Formula & Symmetry & System & Theory & Result & experimental value \\
\hline
M-Nb2O5 & - & - & hybrid DFT (HSE06) & calculated least direct gap 3.29 eV & Nb2O5 (orthorhombic T-phase, Pbam): band gap = 3.42 eV (powder, UV-vis spectroscopy) \\
LuBiS3 & Pnma & - & DFT (r2SCAN) & calculated least direct gap 2.49 eV; calculated band gap with spin-orbit coupling 1.78 eV & - \\
Pb3HfSn2O9 & P-3 & - & hybrid DFT (HSE06) & calculated least direct gap 4.06 eV & - \\
IrPSe & Pca21 & - & hybrid DFT (HSE06) & calculated least direct gap 2.87 eV & - \\
Si2Te3 & C2/c & - & hybrid DFT (HSE06) & calculated least direct gap 2.62 eV; density 3.89 g/cm³; energy above competing phases 8 meV/atom & Si2Te3 (hexagonal, P-31c): band gap = 1.89 eV, density = 4.5 g/cm³ \\
Cu2Ti3Nb2O12 & P-1 & non-spin-polarized & hybrid DFT (HSE06) & calculated least direct gap 2.15 eV; density 4.63 g/cm³ & - \\
Ga3N2O2F11 & C2/c & - & r2SCANh & calculated least direct gap 4.70 eV; density 3.62 g/cm³; energy above competing phases -13 meV/atom & - \\
Be2SnSiP4 & I-4 & - & hybrid DFT (HSE06) & calculated least direct gap 1.91 eV & - \\
Ba2Y2ZrTiN6 & C2 & - & HSEsol & calculated least direct gap 2.48 eV; calculated band gap with spin-orbit coupling 2.42 eV; density 5.82 g/cm³; energy above competing phases 62 meV/atom & - \\
MgAs2O4 & P42/mbc & - & hybrid DFT (HSE06) & calculated least direct gap 4.17 eV; density 4.00 g/cm³; energy above competing phases -14 meV/atom & - \\
HfZrO4 & P2/c & - & hybrid DFT (HSE06) & calculated least direct gap 6.13 eV; calculated band gap with spin-orbit coupling 6.12 eV & - \\
PbMg2O4 & Imma & - & hybrid DFT (HSE06) & calculated least direct gap 2.54 eV & - \\
Ca2TiGeO6 & R3 & - & hybrid DFT (HSE06) & calculated least direct gap 5.05 eV; calculated band gap with spin-orbit coupling 5.02 eV; density 4.17 g/cm³; energy above competing phases 88 meV/atom & - \\
zinc-blende ZnS & F-43m & - & hybrid DFT (HSE06) & calculated least direct gap 3.43 eV & band gap = 3.6 eV (sphalerite, at Γ) \\
Rb16Th8Se25 & P1 & - & hybrid DFT (HSE06) & calculated least direct gap 3.33 eV; calculated band gap with spin-orbit coupling 3.19 eV & - \\
KTaS2 & P63/mmc & - & DFT (r2SCAN) & calculated least direct gap 1.38 eV & - \\